Computed values

compound; symmetry; system; theory; result; experiment
NiAsSe; P213; -; SevenNet-l3i5 (machine-learned potential); volume 17 Å³ per atom; volume 16.66 Å³/atom (diffraction)
orthorhombic MgN₂Si; -; -2% (100) biaxial strain; GGA-PBEsol; "hole mass (harmonic mean over directions) 1.367 m_e; energy relative to the unstrained cell 9.560 meV/atom; mean in-plane stress, positive in tension -7.136 GPa"; -
Al₂GaN₄Y; P3m1; -; GW (G0W0@PBE); calculated smallest direct gap 3.463 eV; -
ordered WGe₀.₆Si₁.₄; Fmm2; +0.75% (001) biaxial strain; GGA-PBE; "longest distance from Ge to its first shell of neighbours 2.732 Å; strain normal to the (001) plane -0.285 %"; -
MoSn₂; P6₂22; (0001) biaxial strain, ε∥ = +1.6%, ε⊥ = 0; GGA-PBEsol; lowest optical phonon at the zone centre (negative if imaginary) 81.48 cm⁻¹; -
ordered ZnS₀.₂₅Se₀.₅Te₀.₂₅; P3m1; (0001) biaxial strain, ε∥ = +2.4%, ε⊥ = 0; revPBE; electron effective mass 0.11 electron masses; -
Lu₂Ni₁₂P₇; P6̄; (0001) biaxial strain, ε∥ = +4.5%, ε⊥ = 0; PET-OMAD-S (machine-learned potential); "energy relative to the unstrained cell 55.31 meV/atom; mean in-plane stress, positive in tension 14.79 GPa"; -
Mn₂PbSb; P6̄m2; +2% (0001) biaxial strain; GGA-PBEsol; "density of states within about 0.2 eV of the Fermi level 0.574 states/eV per atom; mean Fermi velocity 4.689 10⁵ m/s; spin polarisation near the Fermi level -0.61 %; largest spin moment on one atom 3.233 μB"; -